DFT results

crystal & symmetry & system & theory & remark & result & experiment \\
\hline
Mg$_5$SSe$_5$Zn & R3 & - & vdW-DF3-opt2 & - & calculated band gap 2.39 eV & - \\
Al$_3$Au$_4$La & P4/mmm & - & r²SCAN & - & a 4.467 Å; cell parameter along the c axis 8.043 Å; volumetric mass density 10.42 g/cc; mean nearest-neighbour distance 2.682 Å & - \\
BrCl$_2$Rb & R-3m & - & PBEsol & - & formation enthalpy -1.16 eV per atom & BrCl2Rb (phase not stated): formation enthalpy -116.2 kcal/mol (298 K) \\
Au$_8$Ga$_4$LiMgZn$_2$ & I4/mmm & - & MACE-MPA-0 (machine-learned potential) & without LO-TO splitting & ω$_{max}$(Γ) 305 cm^-1 & - \\
NaGaTe2 & P-4m2 & +1% (001) biaxial strain & r²SCAN & - & mean atomic volume 34.6 Å³ per atom & - \\
Ag$_2$HfO$_6$Se & R3 & on the lattice of Ag2HfTeO6 & HSE06 & - & calculated minimum direct band gap 2.110 eV; median optical excitation energy 9.989 eV & - \\
C$_3$MoSi$_2$ & Cmc2$_1$ & - & r²SCAN & - & formation enthalpy 0.11 eV per atom & - \\
Al$_3$As$_7$Ga$_3$In & R3m & - & LDA & - & formation enthalpy -0.37 eV per atom & - \\
BCuTi & P-3m1 & +3% biaxial strain in the (0001) plane & SCAN & doubtful: the average over energy may be far from the value at the Fermi level itself, and can even change the other way & N(E) within ~0.2 eV of E$_F$ 0.392 states/eV per atom & - \\
Ge$_2$HfO$_8$Zr & P-42m & - & r²SCAN & - & formation enthalpy -2.57 eV per atom & - \\
Ga$_3$NiZr$_2$ & R-3m & on the lattice of Zr2AuGa3 & mBEEF & - & N(E) within ~0.2 eV of E$_F$ 0.883 states/eV per atom & - \\
Rb2MoOCl5 & I4mm & - & MGGAC & - & net spin moment 0.11 μ_B/atom & - \\
cubic perovskite O$_3$SrTi & - & -1.2% biaxial strain in the (111) plane & rigid-ion Morse (force field) & - & mean atomic volume 11.9 Å³ per atom & unstrained O3SrTi (Pm-3m): volume 11.91 Å³/atom (diffraction) \\
Cu$_4$GeLa$_2$Sb$_3$ & P-4m2 & - & mBEEF & - & calculated band gap 0.00 eV & - \\
F$_6$Mo & Im-3m & at 6 GPa & HSE06+D3 & - & a 5.891 Å; volumetric mass density 3.411 g/cc; mean nearest-neighbour distance 1.807 Å & F6Mo (orthorhombic, Pnma) at ambient pressure: density 3.519 g/cm³ (77.16 K) \\
I$_4$KLa & P4/mmm & - & PBEsol & - & arithmetic mean of the Voigt and Reuss shear moduli 8.56 GPa; Young's modulus (Voigt–Reuss–Hill average) 22.51 GPa; elastic modulus C$_{11}$ 39.67 GPa; elastic modulus C$_{12}$ 27.14 GPa; elastic modulus C$_{13}$ 8.21 GPa; elastic modulus C$_{33}$ 27.00 GPa & - \\